Calculated properties

Compound, Space group, Case, Method, Remark, Result, expt.
cobalt, Pm-3n, -, MEAM (force field), -, average volume per atom 11.2 Å³/atom, Co (Fm-3m): volume 11.13 Å³/atom (diffraction)
RbY2TlSe4, P-6m2, -, SG4, -, E_form -1.52 eV/atom, -
LuAlH6, R-3m, -, rev-vdW-DF2, -, average volume per atom 8.0 Å³/atom, -
Ag5Cu3, I4mm, -, EAM (force field), -, average volume per atom 15.1 Å³/atom, -
ZnGaAsS, R3m, under biaxial strain of +1.6% in the (0001) plane, optB88-vdW, -, calculated energy gap 0.71 eV, -
AuSi6F5, Cmcm, -, HSE06+D3(BJ), -, threshold energy for strong absorption (10 per micrometer) 1.386 eV; R at 589 nm 39.69 %; index of refraction n for 589 nm light 1.918; extinction coefficient k at 589 nm 2.051; index of refraction n for 193 nm light 1.995; extinction coefficient k at 193 nm 0.887, -
Cr2InTaO6, R3, -, r2SCAN, -, DOS within ~0.2 eV of EF 0.326 states/eV per atom; spin polarisation of the electronic states near the Fermi level 90.74 %, -
Pb2SnZnTe4, P4/mmm, -, r2SCAN, -, E_form -0.31 eV/atom, -
AgIn3As2Te2, P-4m2, -, PBE0, "doubtful: the run may have ended in a false, metastable or unconverged electronic or spin state", calculated energy gap 0.00 eV, -
ZnPbTi4N2, P-6m2, under biaxial strain of +1.6% in the (0001) plane, HSE06, -, DOS within ~0.2 eV of EF 0.469 states/eV per atom; E_strain 6.190 meV atom⁻¹; mean in-plane stress (negative in compression) 4.364 GPa, -
Mo2NbTe6, C2/m, same cell size and shape as Mo2VTe6, HSE06, -, net spin moment 0.00 μB per atom, -
HfNbSe2Te2, C2/m, "biaxially strained by +1% in the (100) plane, cell otherwise fixed", SOGGA11, -, DOS within ~0.2 eV of EF 0.502 states/eV per atom, -
AlSH, P1, same cell size and shape as GaSH, G0W0+BSE, -, Eb (lowest direct exciton) 0.876 eV; EX (lowest bright state) 3.035 eV; refractive index n at 589 nm with electron-hole interaction 2.358, -
La2MoO6, Ccce, -, PET-OMat-S (machine-learned potential), without LO-TO splitting, highest phonon wavenumber at q = 0 (without LO–TO splitting) 798 cm^-1, -
InHf3Bi5, P6/mmm, -, PET-OMat-S (machine-learned potential), -, average volume per atom 31.4 Å³/atom, -
FeNi6Ge, P4/mmm, -, MACE-MPA-0 (machine-learned potential), -, modulus of rigidity (Hill average) 87.22 GPa; Hill-averaged Young's modulus 227.9 GPa; second-order elastic constant C11 277.8 GPa; second-order elastic constant C12 156.2 GPa; second-order elastic constant C13 159.8 GPa; second-order elastic constant C33 260.6 GPa, -